Calculated properties

[r2SCAN] Fr2KEuF6 (space group Fm-3m): ΔHf = -3.36 eV/atom
[r2SCAN] hexagonal Li₂NbVS₄ (space group #187): ΔHf = -1.42 eV/atom
[r2SCAN] hexagonal Y₃CrAl₃Sn₂ (space group #189): ΔHf = -0.57 eV/atom
[r2SCAN] monoclinic Nb₃VRu (space group #12): ΔHf = -0.17 eV/atom
[r2SCAN+rVV10] orthorhombic Ba₂HfSeS₃ (space group #71): ΔHf = -2.16 eV/atom
[r2SCAN+rVV10] tetragonal Cd₂SbBr (space group #122): ΔHf = -0.36 eV/atom
[r2SCAN+rVV10] monoclinic CsNpBr₆ (space group #15): ΔHf = -1.56 eV/atom
[r2SCAN+rVV10] monoclinic K₃Sr₂PaTe₆ (space group #12): ΔHf = -1.52 eV/atom
[r2SCAN] NiPt2Sn8 (space group P-1): ΔHf = -0.17 eV/atom
[r2SCAN+rVV10] monoclinic Cs₂NaAs₇ (space group #14): ΔHf = -0.46 eV/atom
[r2SCAN] tetragonal LaY₂MgCo (space group #123): ΔHf = 0.01 eV/atom
[r2SCAN] tetragonal BaIrZn₃ (space group #129): ΔHf = -0.39 eV/atom
[r2SCAN+rVV10] Rb2AgU3Se8 (space group Cm): ΔHf = -1.33 eV/atom
[r2SCAN] tetragonal TaFe₂Pt₉ (space group #123): ΔHf = -0.47 eV/atom
[r2SCAN] tetragonal CaV₂Al₄ (space group #139): ΔHf = -0.33 eV/atom
[r2SCAN] orthorhombic Nb₆Mn₅Fe (space group #71): ΔHf = 0.04 eV/atom
[r2SCAN+U+rVV10] tetragonal Cs₂MnI₅ (space group #123): ΔHf = -1.18 eV/atom
[r2SCAN+rVV10] antifluorite K₂ReBr₆ (space group #225): ΔHf = -1.17 eV/atom; vs experiment: formation enthalpy = -1036 kJ/mol (solution thermochemistry)
[r2SCAN] Pt5CuAg2 (space group I4/mmm): ΔHf = -0.06 eV/atom
[r2SCAN] hexagonal Cu₆GeTaS₈ (space group #186): ΔHf = -0.55 eV/atom
[r2SCAN] cubic NiRuZnAl (space group #216): ΔHf = -0.43 eV/atom
[r2SCAN+rVV10] Tl2OsBr4F2 (space group C2/m): ΔHf = -1.06 eV/atom
[r2SCAN+rVV10] C20H14BrClN2O2 (space group P-1): ΔHf = -0.07 eV/atom
[r2SCAN+U] monoclinic YCrO₃ (space group #15): ΔHf = -3.17 eV/atom
[r2SCAN] monoclinic MnPd₄Sn (space group #12): ΔHf = -0.46 eV/atom
[r2SCAN+U+rVV10] monoclinic MnBr₂Cl₂ (space group #15): ΔHf = -0.83 eV/atom
[r2SCAN] orthorhombic LiLa₄RhO₈ (space group #65): ΔHf = -3.02 eV/atom
[r2SCAN] orthorhombic VRu₂Rh₅ (space group #42): ΔHf = -0.17 eV/atom
[r2SCAN] hexagonal CaNi₃PtB (space group #191): ΔHf = -0.46 eV/atom
[r2SCAN] rhombohedral Ra₂YbB₆O₁₂ (space group #148): ΔHf = -2.87 eV/atom
[r2SCAN] monoclinic Hf₃ZrN (space group #8): ΔHf = -0.81 eV/atom
[r2SCAN+rVV10] Ra5SrSe6 (space group C2/m): ΔHf = -2.26 eV/atom